tetragonal tetrapalladium sulfide [P$\bar{4}$2$_1$c, No. 114], uniaxial strain ∥ [100]: +3.6%
functional: HSE06
density of states within about 0.2 eV of the Fermi level: 0.367 states/eV per atom
energy relative to the unstrained cell: 6.136 meV/atom
uniaxial stress, positive in tension: 3.696 GPa

Cu3AgCl4 [I-42m], -1.6% biaxial strain in the (001) plane
functional: GFN1-xTB (tight binding)
energy relative to the unstrained cell: 1.155 meV/atom
mean in-plane stress, positive in tension: -0.510 GPa

cubic NbW$_2$Mo [Fm$\bar{3}$m, No. 225]
functional: r2SCAN
lattice constant a: 6.383 Å
density: 14.22 g/cm³
mean distance to the nearest neighbour: 2.764 Å

hexagonal ScCd$_2$ [P6/mmm, No. 191], fixed YCd$_2$ cell
functional: BEEF-vdW
density of states within about 0.2 eV of the Fermi level: 0.978 states/eV per atom
mean Fermi velocity: 4.096 10⁵ m/s

orthorhombic Y$_2$InBiO$_7$ [Ama2, No. 40]
functional: r2SCAN
density: 6.875 g/cm³
mean distance to the nearest neighbour: 2.127 Å
lattice constant a: 7.623 Å
lattice constant b: 10.53 Å
lattice constant c: 7.383 Å
mean distance from Y to its 7 nearest neighbours: 2.382 Å

orthorhombic HfSnO$_4$ [Cmmm, No. 65], +0.5% biaxial strain parallel to (001)
functional: r2SCAN
energy relative to the unstrained cell: 0.594 meV/atom
mean in-plane stress, positive in tension: 1.839 GPa

NbIr [P4/mmm]
functional: PBEsol
lowest optical phonon at the zone centre (negative if imaginary): 151.9 cm⁻¹

tetragonal ordered Sc$_{0.5}$In$_{0.5}$N [P4/nmm, No. 129]
functional: LDA
hole mass (harmonic mean over directions): 0.495 m_e

hexagonal Cr$_2$AlB [P6$_3$/mmc, No. 194], uniaxial strain ∥ [11$\bar{2}$0]: -0.8%
functional: LDA
density of states within about 0.2 eV of the Fermi level: 0.854 states/eV per atom
energy relative to the unstrained cell: 0.603 meV/atom
uniaxial stress, positive in tension: -2.219 GPa

orthorhombic silver copper sulfide [Cmcm, No. 63]
functional: MACE-MPA-0 (machine-learned potential)
formation energy: -0.12 eV/atom

triclinic CF$_5$NS$_2$ [P$\bar{1}$, No. 2]
functional: HSE06+D3(BJ)
volume: 15.6 Å³/atom
experimental value: volume 15.72 Å³/atom (diffraction)

monoclinic Tl$_3$In$_2$Cl$_2$Br$_3$ [Cm, No. 8], -2.4% biaxial strain parallel to (001)
functional: r2SCAN
lowest optical phonon at the zone centre (negative if imaginary): 24.95 cm⁻¹

rhombohedral Ba$_2$Mg$_3$Ag [R$\bar{3}$m, No. 166]
functional: SevenNet-l3i5 (machine-learned potential)
shear modulus (Hill average): 10.33 GPa
Young's modulus (Hill average): 27.01 GPa
elastic constant C11: 35.97 GPa
elastic constant C12: 17.15 GPa
elastic constant C13: 16.26 GPa
elastic constant C33: 38.25 GPa

orthorhombic Sc$_2$GaN$_3$ [Pmmm, No. 47]
functional: PET-OMat-S (machine-learned potential)
volume: 11.1 Å³/atom

cubic Zn$_6$HfO$_8$ [Fm$\bar{3}$m, No. 225]
functional: r²SCAN+D3(BJ)
static dielectric constant: 23.2

tetragonal CaLuRh$_2$ [P4/mmm, No. 123]
functional: PET-OMat-S (machine-learned potential)
remark: without LO-TO splitting
highest zone-center phonon frequency: 220 cm-1

rhombohedral ordered Sc$_{0.25}$Al$_{0.75}$N [R3m, No. 160]
functional: r2SCAN
computed band gap: 3.50 eV

RuNiSn4 [R-3m]
functional: HSE06
density of states within about 0.2 eV of the Fermi level: 0.358 states/eV per atom

hexagonal SrAuP [P$\bar{6}$m2, No. 187]
functional: r2SCAN
bulk modulus: 72 GPa

rhombohedral Hf$_2$Mn$_3$Ir [R$\bar{3}$m, No. 166], -1% biaxial strain parallel to (11$\bar{2}$0)
functional: HSE06
remark: not the ground state
computed band gap: 0.00 eV

Ga3AlNSbAs2 [Pm]
functional: PBEsol
formation energy: -0.19 eV/atom

hexagonal Nb$_4$GaC$_2$P [P$\bar{6}$m2, No. 187]
functional: TM
density of states within about 0.2 eV of the Fermi level: 0.372 states/eV per atom

trigonal Ti$_5$VCN$_5$ [P3m1, No. 156]
functional: r²SCAN+D3(BJ)-ATM
volume: 9.4 Å³/atom

tetragonal Ca$_2$IrInN [P4/mmm, No. 123]
functional: r2SCAN
volume: 19.8 Å³/atom

hexagonal Mo$_2$P$_3$ [P$\bar{6}$m2, No. 187]
functional: HSE06
lowest optical phonon at the zone centre (negative if imaginary): 151.3 cm⁻¹

cubic CsK$_2$As [Fm$\bar{3}$m, No. 225]
functional: HSE06
remark: doubtful: it includes the strain energy of another functional's geometry
formation energy: -0.32 eV/atom

Zr2MoCN [C2]
functional: MACE-MPA-0 (machine-learned potential)
bulk modulus: 206 GPa

monoclinic Nb$_6$Pt$_3$CuNi$_2$ [C2/m, No. 12]
functional: PET-OMat-S (machine-learned potential)
volume: 15.6 Å³/atom

HfSe3 [P21/m]
functional: rVV10
volume: 24.4 Å³/atom

rhombohedral GaSnO$_2$ [R$\bar{3}$m, No. 166]
functional: rSCAN
computed band gap: 0.00 eV

SrCaMgGa [F-43m]
functional: HSE06
formation energy: -0.21 eV/atom

tetragonal AgCuZnSiTe$_4$ [I$\bar{4}$, No. 82]
functional: PET-OMAD-S (machine-learned potential)
bulk modulus: 52 GPa